Computed values

When rhombohedral In₃Ga₄P₃Sb₄ in R3m, no. 160 (+1.5% uniaxial strain parallel to [0001]) is calculated with BEEF-vdW, the E(ε) − E(0) is 1.677 meV per atom and the uniaxial stress (tension positive) is 1.276 GPa. We ran optB88-vdW on trigonal AlAsSiS in P3m1, no. 156 (-0.5% equibiaxial strain in (0001)) and found that its calculated bandgap is 1.3 eV. We ran MACE-MPA-0 (machine-learned potential) on rhombohedral Pr₂SeH₄ in R3̄m, no. 166 and found that its bulk modulus B is 74 GPa. We ran HSE06+D3 on orthorhombic CTe₂ in Pbcn, no. 60 (-2.4% equibiaxial strain in (001)) and found that its calculated minimum direct band gap is 1.403 eV and its directionally averaged hole effective mass (harmonic mean) is 0.427 m_0. We ran PET-OMat-S (machine-learned potential) on ordered inverse spinel Zn₂TiO₄ (-1.5% equibiaxial strain in (001)) and found that its atomic volume is 11 Å³/atom. In the lab, unstrained Zn2TiO4 (P4322) shows a volume of 10.81 Å³/atom (diffraction). We ran HSE06+D3 on C14H8O2 in P21/c (at 1.5 GPa) and found that its unit-cell parameter a is 7.641 Å, its unit-cell parameter b is 3.727 Å, its cell length c is 15.37 Å, its mass per unit volume is 1.616 g/cm3, its mean distance to the closest neighbouring atom is 1.155 Å and its minimum distance from O to its nearest neighbors is 1.224 Å. We ran r²SCAN+rVV10 on orthorhombic ScHfNi₄Si₂ in Amm2, no. 38 and found that its atomic volume is 13 Å³/atom. We ran r2SCAN on orthorhombic YNi₂B₂ in Fddd, no. 70 and found that its mass per unit volume is 6.187 g/cm3, its mean distance to the closest neighbouring atom is 2.109 Å, its unit-cell parameter a is 5.808 Å, its unit-cell parameter b is 9.066 Å, its cell length c is 9.293 Å and its mean distance d_avg of the 4 nearest atoms from the Ni site is 1.984 Å.